The (110) facet of IrCoAl₂ in P4/mmm (6.2 Å slab) was studied in HSE06 hybrid DFT, where its calculated band gap equals 0.0 eV.
A sheet of BSe in P-3m1 (1 layer) was studied in HSEsol, where its calculated band gap equals 3.8 eV.
Within HSE12, the (010) surface of IrSb2 in P21/c (9.8 Å film) is found to have a calculated band gap of 0.0 eV. In the lab, bulk IrSb2 (P21/c) shows a band gap of 0.98 eV (polycrystal, from high-temperature transport measurements).
The (100) facet of Ni₂ZrGe₂ in I4/mmm (5.7 Å slab) was studied in HSE06 hybrid DFT, where its calculated band gap equals 0.0 eV.
Within r2SCAN meta-GGA, the (110) surface of TiSnS3Se in Imm2 (10.1 Å film) is found to have a calculated band gap of 0.8 eV.
The (100) facet of ordered InP₀.₅As₀.₅ in Pmn2₁ (8.5 Å slab) was studied in r2SCAN meta-GGA, where its calculated band gap equals 1.4 eV.
Ca₅Pb₃ in P6₃/mcm was studied in HSE12s, where its calculated band gap equals 0.0 eV.
The (112̄0) facet of MgSc₂Pd₄Sn in R3̄m (4.6 Å slab) was studied in HSE06 hybrid DFT, where its calculated band gap equals 0.0 eV.
Within DFT (PBEsol), Gd2Ge2O7 in C2/m is found to have a calculated band gap of 3.5 eV.
The (110) facet of ordered Ga₀.₅Al₀.₅Sb in I4̄2d (17.4 Å slab) was studied in HISS+SOC, where its calculated band gap equals 1.2 eV.
The (001) surface of Ti4VN4 in I4/m (8.4 Å film) was studied in HSE06 hybrid DFT, where its calculated band gap equals 0.0 eV.
The (110) facet of NaAgC₂ in P4/mmm (10.5 Å slab) was studied in GW (G₀W₀@r2SCAN), where its calculated band gap equals 3.7 eV.
MgHfZn in P4/nmm was studied in HSEsol+SOC, where its calculated band gap equals 0.0 eV.
An ultrathin sheet of ordered Hf₀.₈Zr₀.₂S₂ in C2/m (1-layer) was studied in r2SCAN+D3(BJ), where its calculated band gap equals 1.6 eV.
Within r2SCAN+SOC, Zr₄AlAs in P4/mcc is found to have a calculated band gap of 0.0 eV.
The (010) facet of ScO₂ in C2/m (6.7 Å slab) was studied in r2SCAN meta-GGA, where its calculated band gap equals 3.4 eV.
Within HSE06 hybrid DFT, the (101) surface of RbIF in I4/mmm (8.1 Å film) is found to have a calculated band gap of 2.6 eV.
The (112̄0) facet of TiNb₃C₃ in R3m (7.7 Å slab) was studied in HSE06 hybrid DFT, where its calculated band gap equals 0.0 eV.
The (110) facet of PtPdCu₂ in Fm3̄m (4.2 Å slab) was studied in HSE06 hybrid DFT, where its calculated band gap equals 0.0 eV.
The (100) facet of LaRhNiSnAs in P4/nmm (8.6 Å slab) was studied in r2SCAN meta-GGA, where its calculated band gap equals 0.0 eV.
The (010) facet of Li₃SbO₄ in P2/c (12.2 Å slab) was studied in rSCAN, where its calculated band gap equals 2.4 eV.
Within HSE06 hybrid DFT, Pd₂Si₅GeP₄ in P1 is found to have a calculated band gap of 0.4 eV.
Within HSE03, the (112̄0) facet of Sr₂PdAl in R3m (8.7 Å slab) is found to have a calculated band gap of 0.0 eV.
Within r2SCAN+SOC, the (001) facet of La₈Al₂Ge in C2/m (6.7 Å slab) is found to have a calculated band gap of 0.0 eV.
Ga₂AlB₂As₅ in Cm was studied in HISS, where its calculated band gap equals 1.4 eV.
The (100) surface of Ba2Bi2S5 in C2/m (11.8 Å film) was studied in HISS+SOC, where its calculated band gap equals 1.2 eV.
The (110) facet of Zr₃Pd₂In in P4/mmm (8.9 Å slab) was studied in r2SCAN+rVV10, where its calculated band gap equals 0.0 eV.
The (110) facet of Sr₂Rh₃Sb₄ in Fmmm (10.3 Å slab) was studied in vdW-DF3-opt2, where its calculated band gap equals 0.0 eV.
A (010) film of La2AgSi (about 9 Å thick (on the ordered crystal's own axes)) was studied in AM05, where its calculated band gap equals 0.0 eV.
A (100) film of Zr2ZnAl (about 11 Å thick ({110} on the underlying tetragonal axes), with Ga for the outermost Al) was studied in r2SCAN meta-GGA, where its calculated band gap equals 0.0 eV.
Sr2Cu in Pnma was studied in SOGGA, where its calculated band gap equals 0.0 eV.
A sheet of Zr4Se3Te5 in Pm (1 layer) was studied in r2SCAN+SOC, where its calculated band gap equals 0.0 eV.